First-principles data

delafossite silver indium oxide; HSE06; calculated band gap: 1.63 eV [observed: band gap = 2.1 eV (3-layer polytype, powder, diffuse reflectance)]
LaGaTeO6 (P-31c); DD-RSH-CAM with spin-orbit coupling; calculated band gap: 6.99 eV
C15 Ir2Nd; PBEsol (remark: 4f levels left out); calculated band gap: 0.00 eV
FeSi-type RuSi (P213); G0W0 with spin-orbit coupling; calculated band gap: 0.37 eV [observed: band gap = 0.31 eV (activated resistivity)]
monoclinic lithium metatitanate; r2SCAN+rVV10; calculated band gap: 3.54 eV
AlAsSe3 (P21, monoclinic); G0W0 with spin-orbit coupling; calculated band gap: 2.37 eV
lead-tin yellow type I (Pb2SnO4) (P42/mbc, tetragonal); G0W0 with spin-orbit coupling; calculated band gap: 3.66 eV
InAsTe3 (R3m); HSE06; calculated band gap: 0.56 eV